H5As3O10 (P-1): calculated and measured properties

### Volume
| source | value | notes |
|---|---|---|
| lab | 10.29 Å³/atom | diffraction |
| LDA | 9.592 Å³/atom | calculated |
| the RPA on the volume (on r²SCAN's orbitals) | 10.28 Å³/atom | calculated |
| r²SCAN+rVV10 | 9.92 Å³/atom | calculated |
| r²SCAN+D3(BJ) | 9.925 Å³/atom | calculated |
| HSE06+D3 | 10.1 Å³/atom | calculated |
| rev-vdW-DF2 | 10.27 Å³/atom | calculated |
| MACE-MPA-0+D3(BJ) (machine-learned potential) | 10.72 Å³/atom | calculated |